When TaSi3C3Sn (space group P3m1) is calculated with PBEsol, the density of states within about 0.2 eV of the Fermi energy is 0.501 states/eV per atom.

We ran LDA on SbIn2P3 (space group P-6m2) (with the lattice vectors of SbIn2As3) (remark: doubtful) and found that its density of states within about 0.2 eV of the Fermi energy is 0.502 states/eV per atom.

When Mn2Sb2O5 (space group P-3m1) is calculated with rev-vdW-DF2 (remark: doubtful), the density of states within about 0.2 eV of the Fermi energy is 0.120 states/eV per atom and the spin polarisation near the Fermi level is 67.97 %.

We ran rev-vdW-DF2 on FeSe (iron selenide) (space group Pnma) and found that its density of states within about 0.2 eV of the Fermi energy is 0.829 states/eV per atom and its ΔE relative to P63/mmc is -2.27 meV atom⁻¹.

When AuInB2C2 (space group P-3m1) (at a pressure of 3 GPa) is calculated with PBEsol, the density of states within about 0.2 eV of the Fermi energy is 0.199 states/eV per atom.

When HgAlO2 (space group R-3m) is calculated with LDA, the density of states within about 0.2 eV of the Fermi energy is 0.378 states/eV per atom and the Fermi velocity averaged over the Fermi surface is 3.631 10⁵ m/s.

We ran PBE on HfTiRuN3 (space group P3m1) and found that its density of states within about 0.2 eV of the Fermi energy is 0.437 states/eV per atom.

When HfW2TiSi4 (space group Pm) ((001) in-plane biaxial strain of -1%) is calculated with PBEsol, the density of states within about 0.2 eV of the Fermi energy is 0.380 states/eV per atom, the strain-induced change in total energy is 3.396 meV atom⁻¹ and the avg. in-plane stress (+ = tension) is -3.397 GPa.

When TaRuAlCo (space group Pmmm) is calculated with LDA (VWN), the density of states within about 0.2 eV of the Fermi energy is 0.749 states/eV per atom, the Fermi velocity averaged over the Fermi surface is 2.978 10⁵ m/s, the spin polarisation near the Fermi level is 22.29 % and the largest local spin magnetic moment μ_spin is 0.409 Bohr magnetons.

When NiRhCo2 (space group P3m1) is calculated with vdW-DF-cx, the density of states within about 0.2 eV of the Fermi energy is 1.176 states/eV per atom, the Fermi velocity averaged over the Fermi surface is 2.743 10⁵ m/s, the spin polarisation near the Fermi level is -29.37 % and the largest local spin magnetic moment μ_spin is 1.676 Bohr magnetons.

When B2 nickel monoaluminide (space group Pm-3m) is calculated with r²SCAN+rVV10, the density of states within about 0.2 eV of the Fermi energy is 0.414 states/eV per atom and the Fermi velocity averaged over the Fermi surface is 7.076 10⁵ m/s.

When BaNi2As2 (space group C2/m) ((001) in-plane biaxial strain of +0.8%) is calculated with PBE+SOC, the density of states within about 0.2 eV of the Fermi energy is 0.701 states/eV per atom.

When CdAsTe3 (space group C2/m) ((001) in-plane biaxial strain of -1%) is calculated with rev-vdW-DF2 (remark: doubtful), the density of states within about 0.2 eV of the Fermi energy is 0.218 states/eV per atom.

We ran RPBE on Hf3W3Ga2 (space group R32) ((0001) in-plane biaxial strain of +1.5%) and found that its density of states within about 0.2 eV of the Fermi energy is 0.991 states/eV per atom.

We ran LDA on cubic chromium nitride (remark: not the ground state) and found that its density of states within about 0.2 eV of the Fermi energy is 1.096 states/eV per atom, its Fermi velocity averaged over the Fermi surface is 2.646 10⁵ m/s, its spin polarisation near the Fermi level is 55.56 % and its largest local spin magnetic moment μ_spin is 1.883 Bohr magnetons. Experimentally, CrN (Fm-3m) has an ordered moment of 2.4 μB (for Cr, in the orthorhombic phase below the Néel point, by neutron diffraction).

When Ni3Al4 (space group Cm) is calculated with WC, the density of states within about 0.2 eV of the Fermi energy is 0.334 states/eV per atom.

We ran PBE on cubic perovskite calcium ferrate(IV) and found that its density of states within about 0.2 eV of the Fermi energy is 0.212 states/eV per atom, its spin polarisation near the Fermi level is -27.04 % and its largest local spin magnetic moment μ_spin is 2.833 Bohr magnetons. In experiments on CaFeO3 (Pnma), the ordered moment is 3.5 μB (for Fe, the larger of two Fe moments, in a spiral model, at 15 K, by neutron diffraction, on a powder).

When CuInF4 (space group Cmmm) is calculated with r²SCAN (remark: doubtful), the density of states within about 0.2 eV of the Fermi energy is 0.243 states/eV per atom and the spin polarisation near the Fermi level is -78.53 %.

When AuCu3-type YTl3 (space group Pm-3m) is calculated with r²SCAN (remark: doubtful), the density of states within about 0.2 eV of the Fermi energy is 0.482 states/eV per atom.

When a sheet of TaNbMo2Se8 (+1.5% uniaxial strain in its plane, at right angles to a shortest lattice vector, other dimensions held) is calculated with PBE, the density of states within about 0.2 eV of the Fermi energy is 0.585 states/eV per atom, the strain-induced change in total energy is 2.254 meV atom⁻¹ and the uniaxial stress (tension positive) is 1.386 N/m.

When InVP2Br2 (space group P-6m2) ((0001) in-plane biaxial strain of -1%) is calculated with LDA, the density of states within about 0.2 eV of the Fermi energy is 0.565 states/eV per atom, the strain-induced change in total energy is 1.880 meV atom⁻¹ and the avg. in-plane stress (+ = tension) is -1.402 GPa.

We ran PBEsol on TaWCo6 (space group P-6m2) and found that its density of states within about 0.2 eV of the Fermi energy is 0.935 states/eV per atom.

We ran LDA on TaWC2 (space group C2/m) (-1.5% biaxial strain in the (001) plane) and found that its density of states within about 0.2 eV of the Fermi energy is 0.347 states/eV per atom, its strain-induced change in total energy is 11.33 meV atom⁻¹ and its avg. in-plane stress (+ = tension) is -11.71 GPa.

We ran optB88-vdW on CoSe (cobalt(II) selenide) (space group P63/mmc) and found that its density of states within about 0.2 eV of the Fermi energy is 0.993 states/eV per atom and its Fermi velocity averaged over the Fermi surface is 3.061 10⁵ m/s.